Computed values

Task: estimate the DFT-LDA result for strontium calcium bismuth oxide (SrCaBi$_2$O$_6$) (space group R3) (remark: doubtful: it includes the strain energy of another functional's geometry).
Answer: ΔE$_{mix}$ vs. R$\bar{3}$ SrBiO$_3$ and R$\bar{3}$ CaBiO$_3$ 4.050 meV atom⁻¹

Q: What does HSE12s give for an isolated sheet of tin selenide (SnSe$_5$) (space group C2/m) (number of layers: 2)?
A: The electron affinity χ is 5.13 eV.

Task: estimate the PET-MAD-S 1.6 (machine-learned potential) result for TaAu$_5$ intermetallic (space group C2/m) (remark: without LO-TO splitting).
Answer: top zone-centre optical mode 151 cm⁻¹

Q: What does MACE-MPA-0 (machine-learned potential) give for Ti$_{i}^{×}$ in ordered Sc$_7$Hf$_{0.5}$Ti$_{0.5}$ (space group Amm2) (32-atom cell, μ$_i$ = μ$_i$(pure element))?
A: The energy of formation is 1.87 eV.

Q: What does rVV10 give for FeCuAl intermetallic (space group P4/nmm)?
A: The magnetic moment is 0.65 μ_B/atom.

Q: What does DFT-LDA give for Tl2ZnF4 (space group I4/mmm)?
A: The CBM effective mass is 0.43 m_e.

Task: estimate the HSE06 hybrid DFT result for Sc$_{Mg}^{×}$ in MgScNi$_4$ intermetallic (space group F$\bar{4}$3m) (24-site supercell).
Answer: density of states N(E) averaged over approximately E$_F$ ± 0.4 eV 0.470 states/eV per atom

Task: estimate the MACE-MPA-0 (machine-learned potential) result for v$_{Pt}^{×}$ (next to 4 Ni and 8 Pt) in CrPt$_6$Ni intermetallic (space group P4/mmm) (32-atom cell, μ$_i$ = μ$_i$(pure element)).
Answer: energy of formation 1.57 eV

Task: estimate the GGA-PBEsol result for Si$_{As}$ in manganese palladium arsenide (MnPd$_5$As) (space group P4/mmm) (1/4 substitution).
Answer: substitution energy -0.83 eV

Q: What does r²SCAN+D3(BJ) give for Cu6Zn (space group R-3)?
A: The formation enthalpy is -0.04 eV atom⁻¹.

Task: estimate the HSE06 hybrid DFT result for the (010) face of hafnium nickel germanide (HfNiGe) (space group Pnma) (3.8-Å-thick slab) (remark: doubtful: it includes the strain energy of another functional's geometry).
Answer: surface energy 1.99 J/m²

Q: What does r2SCAN meta-GGA give for Ti4InSnC2 (space group P-6m2)?
A: The unit-cell parameter a is 3.150 angstrom and the lattice parameter c is 13.91 angstrom.

Q: What does BLYP give for As$_{S}$ in Hg$_3$STe$_2$ (space group I$\bar{4}$m2) (1/5 substitution)?
A: The calculated HOMO-LUMO energy gap ΔE$_{HL}$ is 0.000 eV.

Task: estimate the MS0 result for In$_{Pt}$ in CaF2-type platinum dialuminide (1/16 substitution).
Answer: density of states N(E) averaged over approximately E$_F$ ± 0.4 eV 0.358 states/eV per atom

Q: What does HSEsol+SOC give for a (10$\bar{1}$1)-oriented slab of lanthanum zinc arsenide (LaZn$_2$As$_2$) (thickness t ≈ 10 Å (ordered-cell indices), Li substitution at the outermost Zn sites)?
A: The work function φ is 2.70 eV.

Task: estimate the GGA-PBEsol result for CoGa$_3$ intermetallic (space group P4$_2$/mnm).
Answer: atomic volume 15.3 Å³/atom
Experiment gives CoGa3 (P42/mnm) a volume of 15.33 Å³/atom (diffraction).

Task: estimate the GGA-PBEsol result for Ni$_{Ag}$ in Au$_3$Ag$_2$In$_3$ intermetallic (space group P6$_3$/mcm) (1/8 substitution).
Answer: density of states N(E) averaged over approximately E$_F$ ± 0.4 eV 0.308 states/eV per atom

Task: estimate the optPBE-vdW result for scandium palladium germanide (Sc$_3$PdGe$_3$) (space group C2/m).
Answer: density of states N(E) averaged over approximately E$_F$ ± 0.4 eV 0.507 states/eV per atom

Q: What does PET-OMAD-S (machine-learned potential) give for the (001) face of barium tungstate (BaWO$_4$) (space group P2$_1$/m) (21.8-Å-thick slab)?
A: The surface energy is 0.29 J/m².

Task: estimate the GGA-PBEsol result for cesium palladium bromide (CsPdBr$_3$) (space group C2/m).
Answer: directional harmonic mean hole mass ⟨1/m$_h$*⟩⁻¹ 1.978 m_e, G$_{Hill}$ 3.55 GPa, E$_{Hill}$ 9.39 GPa, Poisson's ratio ν$_H$ in the Hill approximation 0.322 and aggregate compressional wave velocity V$_P$ 1.746 km/s

Q: What does PET-OMAD-S (machine-learned potential) give for tantalum niobium vanadium germanide (Ta$_2$NbV$_3$Ge$_4$) (space group Amm2)?
A: The formation enthalpy is -0.35 eV atom⁻¹.

Q: What does PBEsol+D3(BJ) give for Zn$_{Si}$ in magnesium orthosilicate (Mg$_2$SiO$_4$) (space group Fd$\bar{3}$m) (1/8 substitution)?
A: The total magnetization of the cell is 2 Bohr magnetons and the maximum local spin moment is 0.296 Bohr magnetons.

Q: What does HSE06 hybrid DFT give for the (010) face of rubidium strontium tantalum oxide (RbSr$_2$TaO$_5$) (space group Immm) (9.4-Å-thick slab)?
A: The electron affinity χ is 3.12 eV.

Task: estimate the HSE06 hybrid DFT result for Zr$_3$MnIn$_6$ intermetallic (space group Pm).
Answer: atomic volume 21.8 Å³/atom

Task: estimate the r²SCAN+D3(BJ)-ATM result for P$_{i}^{×}$ in RbVP$_2$S$_7$ (space group C2) (33-site supercell).
Answer: calculated largest gap near E$_F$ 0.641 eV and calculated HOMO-LUMO energy gap ΔE$_{HL}$ 0.641 eV

Task: estimate the GGA-PBEsol result for zirconium titanium tungsten silicide (ZrTiWSi$_2$) (space group Cmmm).
Answer: atomic volume 15.6 Å³/atom

Task: estimate the GGA-PBEsol result for lithium metagermanate (Li$_2$GeO$_3$) (space group Imm2).
Answer: atomic volume 10.5 Å³/atom
When Li2GeO3 (Cmc21) is measured, the volume is 10.66 Å³/atom (diffraction).

Task: estimate the HSE06 hybrid DFT result for the (110) face of barium calcium zinc arsenide (BaCaZnAs$_2$) (space group Cmc2$_1$) (16.7-Å-thick slab).
Answer: calculated E$_g$ (direct) 1.443 eV

Q: What does HSE06 hybrid DFT give for the (010) surface of Ba2SrIn2As4 (space group C2/m) (6.5 Å film) (remark: doubtful: it includes the strain energy of another functional's geometry)?
A: The surface energy is 0.62 J/m².

Task: estimate the HSE06 hybrid DFT result for the (100) face of TaFePt$_2$ intermetallic (space group I4/mmm) (5.7-Å-thick slab) (remark: doubtful).
Answer: work function φ 4.95 eV

Q: What does r²SCAN+D3(BJ)-ATM give for ZrNbSn (space group I4/mmm)?
A: The formation enthalpy is -0.49 eV atom⁻¹.

Task: estimate the r²SCAN+rVV10 result for the (110) face of TiHfCN (space group P4/mmm) (8.8-Å-thick slab).
Answer: calculated band gap 0.00 eV